When As2 Cd2 K1 Rb1(11-20) (space group P-3m1, No. 164) (9.0 Å film) is calculated with HISS, the ionization potential is 4.3 eV.
We ran r2SCAN on a neutral gallium monovacancy (site 1 of 3) in Ga3 In4 Sb7 (space group Cm, No. 8) (42-atom cell) and found that its mean outward shift of the defect site's first shell of neighbours is -0.170 Å and its largest shift of a host atom is 0.365 Å.
We ran PBEsol on the (11-20) surface of Ag3Cu (space group P-6m2) (7.0 Å film) (remark: doubtful: the cells may differ in a second way, such as a distortion that only some of them made, so their differences needn't come from the stated change) and found that its surface energy is 1.1 J/m².
When a neutral iridium monovacancy (site 2 of 3) in Cu1 Ir4 La2 Si3 (space group P-4m2, No. 115) (30-atom cell, from the pure elements) is calculated with vdW-DF-cx (remark: doubtful: it includes the strain energy of another functional's geometry), the formation energy is 2.7 eV.
We ran GW (G₀W₀@r²SCAN) on O5 Ta2 (space group Pmmn, No. 59) and found that its calculated widest gap near the Fermi level is 3.952 eV and its calculated gap between filled and empty levels is 3.952 eV. As measured, O5 Ta2 (phase not stated) has a band gap of 4.0 eV (n-type).
We ran HSE06 on lead incorporated on the silver sublattice in orthorhombic AgCNS (space group Pnnm, No. 58) (1 in 8) and found that its calculated widest gap near the Fermi level is 2.258 eV, its calculated gap between filled and empty levels is 1.147 eV, its net spin moment of the cell is 1 μB and its largest spin moment on one atom is 0.163 μB. Experiment gives AgCNS (C2/c) a band gap of 3.4 eV (powder, nanostructure, diffuse reflectance).
We ran r2SCAN on Mn1 Ni1 Zn6 (space group P4/mmm, No. 123) and found that its net magnetic moment is 0.4 μB per atom.
When a neutral palladium monovacancy (site 3 of 5) in Au1 Pd12 Sn3 (space group P4/mmm, No. 123) (32-atom cell) is calculated with r2SCAN, the mean outward shift of the defect site's first shell of neighbours is -0.041 Å and the largest shift of a host atom is 0.075 Å.
When rhenium incorporated on the palladium sublattice (site 2 of 2) in D022 Pd3In (1 in 24) is calculated with PET-OMAD-S (machine-learned potential), the substitution energy is 2.3 eV.
When tellurium incorporated on the antimony sublattice in alpha-MgAgSb (1 in 8) is calculated with PBEsol, the lattice constant a is 9.167 Å, the lattice constant c is 12.66 Å, the mean distance from the doped site to its 9 nearest neighbours is 3.107 Å and the change in volume per atom is 1.250 %.
When As2 Ba6 Pt1(010) (space group C2/m, No. 12) (9.2 Å film) is calculated with PBEsol, the work function is 2.3 eV.
We ran HSE06 on As1 Bi1 P4 Y6 (space group C2/m, No. 12) (remark: doubtful: it includes the strain energy of another functional's geometry) and found that its energy of mixing from Y6As5Bi and Y6P5Bi in the C2/m structure is 3.339 meV/atom.
We ran HSE06 on cadmium incorporated on the copper sublattice in Cu1 O1 Rb1 (space group I4/mmm, No. 139) (1 in 12) and found that its calculated widest gap near the Fermi level is 1.233 eV, its calculated gap between filled and empty levels is 0.862 eV, its net spin moment of the cell is 1 μB and its largest spin moment on one atom is 0.164 μB.
When Al1 Ca1 Ni1 (space group Pbcm, No. 57) is calculated with SevenNet-l3i5 (machine-learned potential), the formation energy is -0.4 eV per atom.
When an ultrathin sheet of tetragonal BiOCl (space group P4/nmm, No. 129) (1 layer) is calculated with LDA, the ionization potential is 7.7 eV.
When CdHg3Se2S2 (space group Cmm2) is calculated with PBE0-1/3 (remark: doubtful: it includes the strain energy of another functional's geometry), the energy of mixing from CdHg3Se4 and CdHg3S4 in the P-43m structure is 5.683 meV/atom.
We ran optB88-vdW on Nb4 Rh1 Ta3(110) (space group P4/mmm, No. 123) (11.5 Å film) and found that its work function is 4.9 eV.
When Co2Cu3Al2 (space group C2/m) is calculated with MGGAC, the density of states within about 0.4 eV of the Fermi level is 0.555 states/eV per atom.
We ran r2SCAN on Cu2 P2 Y1 (space group P4/nmm, No. 129) and found that its calculated band gap is 0.0 eV.
We ran PBEsol on Ag2 Si1 Te3 (space group Cmc21, No. 36) and found that its calculated smallest direct gap is 0.521 eV.
We ran r²SCAN+SOC on face-centered cubic Pt(311) (3.5 Å film) and found that its calculated band gap is 0.0 eV. In the lab, bulk Pt (Fm-3m) shows a band gap of 0 eV (a metal, no gap).
We ran v2-sregTM on vanadium incorporated on the molybdenum sublattice (next to 6 S) in Mo3 Re1 S6 Se2 (space group Imm2, No. 44) (1 in 6) and found that its density of states within about 0.4 eV of the Fermi level is 0.265 states/eV per atom.
We ran PET-OMat-S (machine-learned potential) on As1 Co4 P3 S4 (space group Cm, No. 8) and found that its shear modulus (Hill average) is 99.51 GPa, its Young's modulus (Hill average) is 241.8 GPa, its highest zone-centre vibration of the computed cell is 427.7 cm⁻¹, its energy of mixing from CoPS and CoAsS in the Pmn21 structure is 7.695 meV/atom, its Poisson's ratio (Hill average) is 0.215 and its longitudinal speed of sound in a polycrystal is 7.208 km/s.
We ran r2SCAN on a neutral tin antisite on the yttrium site in La2 O1 Sn2 Y2 (space group I4/mmm, No. 139) (35-atom cell, from the pure elements) and found that its formation energy is 2.2 eV.